First-principles data

| compound | symmetry | system | functional | remark | result | experiment |
|---|---|---|---|---|---|---|
| YF$_3$ | P-3c1 | (0001) surface plane, 6.9 Å slab | HISS+SOC | - | calculated E$_g$ (direct) 10.20 eV | - |
| CsAcS$_2$ | R-3m | (11-20) surface plane, 11.1 Å slab | PBEsol | - | calculated E$_g$ (direct) 2.166 eV | - |
| PbVAsO6 | P312 | - | HSE06 | - | calculated E$_g$ (direct) 1.617 eV; direction-averaged hole mass m$_h$ (harmonic mean) 0.594 m_e | - |
| ordered PbSe$_{0.5}$Te$_{0.5}$ | P2/m | (110) surface plane, 11.5 Å slab | HSE12 | - | calculated E$_g$ (direct) 1.342 eV | bulk PbSe0.5Te0.5 (alloy, Fm-3m): band gap = 0.3 eV (300 K, optical gap) |
| Rb$_2$LiAs | Cmcm | - | OFR2 | - | calculated E$_g$ (direct) 0.963 eV | - |
| BaCdS$_2$ | Pnma | (001) surface plane, 6.9 Å slab | HSE06 | - | calculated E$_g$ (direct) 3.183 eV | - |
| GaAlBAs$_3$ | Cm | - | HSE06 | - | calculated E$_g$ (direct) 1.690 eV; direction-averaged hole mass m$_h$ (harmonic mean) 0.208 m_e | - |
| CuC$_2$NH$_2$Br | P-1 | two-dimensional crystal, 1-layer-thick film | TASK | - | calculated E$_g$ (direct) 1.132 eV | - |
| RbCaCl$_3$ | P4/mbm | (100) surface plane, 7.4 Å slab | r²SCAN | - | calculated E$_g$ (direct) 5.884 eV | - |
| BNbO$_4$ | F-43m | (110) surface plane, 13.4 Å slab | HSE06 | - | calculated E$_g$ (direct) 3.245 eV | - |
| In$_3$Al$_2$PAs$_4$ | Imm2 | (100) surface plane, 8.3 Å slab | r2SCAN+D3(BJ) | - | calculated E$_g$ (direct) 1.593 eV | - |
| Be2Zn3SSe4 | Cm | (010) surface, 7.6 Å film | HISS | - | calculated E$_g$ (direct) 4.041 eV | - |
| ordered In$_{0.5}$Ga$_{0.5}$F$_3$ | R-3 | (11-20) surface plane, 10.3 Å slab | HISS | - | calculated E$_g$ (direct) 6.837 eV | - |
| Lu$_2$O$_2$Se | P-3m1 | - | HSE12 | - | calculated E$_g$ (direct) 3.446 eV | - |
| SrPtH$_4$ | Immm | - | HSE06 | - | calculated E$_g$ (direct) 2.954 eV | - |
| Ga$_2$Te$_5$ | I4/m | (101) surface plane, 20.6 Å slab | r²SCAN | - | calculated E$_g$ (direct) 1.337 eV | Ga2Te5 (I4/m): smallest direct gap = 1.36 eV (film, optical absorption corrected for scattering) |
| BaCaPb | P4/nmm | (101) surface plane, 4.4 Å slab | HSE06 | - | calculated E$_g$ (direct) 0.458 eV | - |
| MgZn$_2$S$_2$Te | Imm2 | (010) surface plane, 10.2 Å slab | MS0 | - | calculated E$_g$ (direct) 1.760 eV | - |
| CsNaPH | P3m1 | (11-20) surface plane, 5.1 Å slab | PBEsol | - | calculated E$_g$ (direct) 0.403 eV | - |
| Sr$_4$BiTe$_2$Br | I4/mmm | (100) surface plane, 9.9 Å slab | HISS+SOC | - | calculated E$_g$ (direct) 1.431 eV | - |
| ordered HgSe$_{0.5}$Te$_{0.5}$ | P-4m2 | (100) surface plane, 15.7 Å slab | HSE06 | - | calculated E$_g$ (direct) 0.624 eV | - |
| Ba2ThCu2Se5 | C2/m | - | HSEsol | - | calculated E$_g$ (direct) 1.619 eV | - |
| LiGaO$_2$ | I-42d | (110) surface plane, 9.5 Å slab | HISS | - | calculated E$_g$ (direct) 5.299 eV | bulk LiGaO2 (Pna21): band gap = 5.2 eV |
| Mg$_2$PbS$_3$ | P-3m1 | (11-20) surface plane, 9.5 Å slab | r²SCAN | - | calculated E$_g$ (direct) 1.214 eV | - |
| In3Al2P4As | C2 | - | HSE06 | - | calculated E$_g$ (direct) 2.171 eV | - |
| BaSn$_2$O$_3$ | Imma | (001) surface plane, 10.3 Å slab | LAK | - | calculated E$_g$ (direct) 1.754 eV | - |
| ordered Sn$_{0.25}$Ge$_{0.75}$ | C2 | (100) surface plane, hydrogen-terminated film, 16.7 Å thick | HSE06 | - | calculated E$_g$ (direct) 0.990 eV | - |
| CdTe | Pmmn | (100) surface plane, 11.5 Å slab | HSE06 | - | calculated E$_g$ (direct) 2.123 eV | bulk CdTe (F-43m): band gap = 1.45 eV (bulk) |
| Pb$_7$S$_5$Se$_2$ | P-1 | - | PBEsol | doubtful: it relaxed to a cell whose proportions differ from the given one's by over 8% | calculated E$_g$ (direct) 0.188 eV | - |
| RbAuC2 | P4/mmm | (110) surface, 6.3 Å film | HSE12+SOC | - | calculated E$_g$ (direct) 3.362 eV | - |
| Be$_2$CdSe$_3$ | Fdd2 | (010) surface plane, 5.8 Å slab | HSE06 | - | calculated E$_g$ (direct) 3.216 eV | - |
| Hf$_3$TiS$_2$Se$_6$ | C2 | - | HSE06+D3 | - | calculated E$_g$ (direct) 0.957 eV | - |